First-principles data

AuAg (101) (P4/mmm), film thickness 7.0 Å; PBEsol; workfunction: 4.94 eV
L21 SnCo₂V (110), film thickness 4.2 Å; PBEsol; workfunction: 4.69 eV
Ta2Nb2TeSe7, sheet; PBEsol (remark: doubtful); workfunction: 4.89 eV
HfWN2 (P-6m2), (11-20) surface, 7.3 Å film; vdW-DF-cx; workfunction: 3.94 eV
Pd₂LaGe₂ (100) (I4/mmm), film thickness 6.5 Å; PBE; workfunction: 3.75 eV
Mn₂YGeC (100) (Cmcm), film thickness 7.4 Å; PBEsol; workfunction: 4.01 eV
L10 PtPd (110), film thickness 5.8 Å; rev-vdW-DF2; workfunction: 5.62 eV
2H-VTe2 (P63/mmc), sheet, 2 layers; rev-vdW-DF2; workfunction: 5.20 eV; vs experiment: VTe2 (P-3m1): work function = 4.7 eV (film, 1 layer, (001) face, 300 K, synchrotron photoemission)
AlSc₂As₃ (001) (Immm), film thickness 17.2 Å; LDA; workfunction: 4.19 eV
Sn₂CuAu (10-10) (P-3m1), film thickness 3.7 Å; PBEsol; workfunction: 4.39 eV
rock-salt LaAs (Fm-3m), (001) surface, 9.2 Å film; PBEsol; workfunction: 3.70 eV
ε-TaN (10-10) (P-62m), film thickness 7.5 Å; PBEsol; workfunction: 4.40 eV; vs experiment: TaN (phase not stated): work function = 4.3 eV (film, approximate, gate metal)
TiSi (Cmmm), (100) surface, 5.5 Å film; PBE; workfunction: 3.94 eV
AlPt₂Mg, thin (001)-oriented layer, thickness ≈ 10 Å, indices referred to the ordered cell; r²SCAN; workfunction: 3.96 eV
In, thin (10-11)-oriented layer, roughly 12 angstroms thick; PBE; workfunction: 3.74 eV
PtZrSe₄, ultrathin sheet; LDA; workfunction: 5.09 eV
TaC, thin (001)-oriented layer, thickness ≈ 9 Å, Zr substituted for the outermost Ta; SCAN; workfunction: 3.09 eV
CoRu₃ (100) (Imm2), film thickness 5.3 Å; PBEsol; workfunction: 4.59 eV
PaPt3 (P63/mmc), (0001) surface, 5.0 Å film; r²SCAN; workfunction: 4.77 eV
Pd₅PtSi₃ (010) (Amm2), film thickness 22.4 Å; PW91; workfunction: 4.59 eV
WTa (100) (Cmmm), film thickness 8.0 Å; LDA; workfunction: 4.28 eV
Au, (111) film, about 9 Å thick, with In for the outermost Au; PBE; workfunction: 4.10 eV
delta′-LiAl3 (Pm-3m), (111) surface, 20.9 Å film; PBE; workfunction: 3.95 eV
Sn₂Mg₂As₃ (11-20) (R3m), film thickness 4.0 Å; PBE; workfunction: 4.69 eV